Simulation summary

Li2SrSiTe4 [I-42m]
functional: DFT-HSE06
computed band gap Eg: 1.3 eV

K₄SrNp₃O₁₂ [Im-3m, #229]
functional: r2SCAN+U
computed band gap Eg: 2.4 eV

barium gallate [Ama2, #40]
functional: DFT-HSE06
computed band gap Eg: 4.8 eV

RbPbCo2Br8 [R-3]
functional: DFT-HSE06
computed band gap Eg: 0.2 eV

Ag₃SbI₂F₆ [C2/m, #12]
functional: DFT-HSE06
computed band gap Eg: 2.9 eV

La₂ZnTi₂O₈ [P-4m2, #115]
functional: DFT-HSE06
computed band gap Eg: 3.9 eV

LaAu₁₀Al₂ [Fmmm, #69]
functional: DFT-r2SCAN
computed band gap Eg: 0.0 eV

Cs₂KNa₂ReO₆ [C2/m, #12]
functional: DFT-HSE06
computed band gap Eg: 3.6 eV

ZnMn₂F₆ [Pnnm, #58]
functional: DFT-HSE06
computed band gap Eg: 4.8 eV

Rb₂Na₂CeS₄ [C2/m, #12]
functional: DFT-HSE06
computed band gap Eg: 2.1 eV

Cs₂MnSe₂ [Ibam, #72]
functional: DFT-HSE06
computed band gap Eg: 3.2 eV

Gd₃FeGaS₇ [P6₃, #173]
functional: DFT-HSE06
computed band gap Eg: 2.4 eV

Fe₄Ni₁₅Sn [P4/mmm, #123]
functional: DFT-r2SCAN
computed band gap Eg: 0.0 eV

Cu₂HgSnSe₄ [Pmn2₁, #31]
functional: DFT-HSE06
computed band gap Eg: 0.3 eV
experiment: Cu2HgSnSe4 (tetragonal, I-42m): band gap = 0.17 eV

TlPu2Br6 [P-31m]
functional: DFT-HSE06
computed band gap Eg: 0.7 eV

KGdZnS₃ [Cmcm, #63]
functional: DFT-HSE06
computed band gap Eg: 3.6 eV

EuIr₂Ga₈ [Pbam, #55]
functional: DFT-r2SCAN
computed band gap Eg: 0.0 eV

CsInNbCl₆ [C2/c, #15]
functional: DFT-HSE06
computed band gap Eg: 1.5 eV

niobium(V) oxynitride [P2₁/m, #11]
functional: DFT-HSE06
computed band gap Eg: 2.4 eV
experiment: NbON (P21/c): band gap = 2.1 eV (film)

BaPdO(AsO4) [C2/c]
functional: DFT-HSE06
computed band gap Eg: 1.5 eV

NaPH₂Se₂ [C2/m, #12]
functional: r2SCAN+rVV10
computed band gap Eg: 2.5 eV

C₁₃H₉BrN₂O₂ [P2₁, #4]
functional: DFT-HSE06
computed band gap Eg: 2.8 eV

K₄NaCuAs₂ [P6₃/mmc, #194]
functional: DFT-HSE06
computed band gap Eg: 0.9 eV

PbSiH2F8 [C2/m]
functional: DFT-HSE06
computed band gap Eg: 6.4 eV